First-principles data

crystal & space group & case & method & calculated widest band gap in the vicinity of the Fermi level [eV] & calculated highest occupied to lowest unoccupied eigenvalue gap [eV] & observed \\
\hline
Cd$_{3}$HgZn$_{4}$S$_{8}$ & Pm & - & HSE12 & 2.377 & 2.377 & - \\
ordered Ga$_{0.625}$Al$_{0.375}$Sb & Cmm2 & point defect As$_{Sb}$ (next to 3 Al and 1 Ga), 1/16 substitution & hybrid DFT (HSE06) & 1.028 & 1.028 & - \\
CdZn$_{2}$STe$_{2}$ & P3m1 & - & HSE12 & 1.909 & 1.909 & - \\
wolframite-type GaTaO$_{4}$ & - & point defect Zr$_{Ga}$, 1/4 substitution & DFT (r2SCAN) & 3.794 & 0.000 & undoped GaTaO4 (P2/c): band gap 4.61 eV (powder, diffuse reflectance) \\